Crystal	Symmetry	System	Method	Remark	Theoretical Eg [eV]	experimental value
epsilon-iron monosilicide	#198	-	HSE03	doubtful: the step to a band edge, which was taken from another method's bands, may not hold here	1.1	band gap = 0.07 eV (cubic B20, single crystal, infrared reflectivity)
C2SiTi	#156	(0001)-plane biaxial strain: +3%, cell clamped out of plane	DFT (LDA)	-	1.2	-
BInN2	#59	-	rev-vdW-DF2	-	0.6	-
ordered Sc3Mg0.5Cd0.5C	#225	biaxially strained by +3% in the (001) plane	DFT-PBE	-	0.0	-
ordered Ca0.5Sr0.5O2	#97	lattice parameters set to BaSrO4 values	DFT-HSE06	-	4.2	-
Ag2ClF	#123	-	PBE+D3(BJ)	-	0.2	-
ordered NiGe0.5Si0.5	#25	+2.4% axial strain in the [001] direction	DFT-PBEsol	-	0.0	-
BYNO	#225	biaxially strained by -0.5% in the (111) plane	HSE06@PBE	-	4.8	unstrained Ba2YNbO6 (Fm-3m): band gap = 3.8 eV (powder, diffuse reflectance)
TiWSi4	Amm2	-1% uniaxial strain along [100]	DFT-PBEsol	-	0.0	-
AlBiC2Ti4	#187	-	DFT-r2SCAN	-	0.0	-
CuAu-ordered GaP0.5As0.5	-	biaxially strained by -0.5% in the (001) plane	GW (G0W0@PBE)	-	1.3	unstrained GaP0.5As0.5 (alloy, F-43m): band gap = 2.0 eV (300 K)
RhRu11	#38	biaxially strained by -1.2% in the (010) plane	DFT-PBEsol	-	0.0	-
ordered MoSe1.5Te0.5	#156	(0001)-plane biaxial strain: +2.4%, cell clamped out of plane	PBE+D3(BJ)	doubtful: the gap is so narrow that the bands may be crossed or inverted	0.1	MoSe1.5Te0.5 (alloy, P63/mmc): optical gap = 1.42 eV (1 layer, photoluminescence peak)
ordered Mg0.75Zn0.25S0.75Se0.25	#25	biaxially strained by -2% in the (001) plane	HSE06@PBE	-	3.6	-
B2NSb	#187	-	PBE0	-	0.0	-
defect chalcopyrite zinc gallium selenide	-	+1.5% shear deformation between [110] and [001]	optB88-vdW	-	1.3	unstrained ZnGa2Se4 (defect chalcopyrite, I-4): band gap = 2.2 eV (298 K, approximate)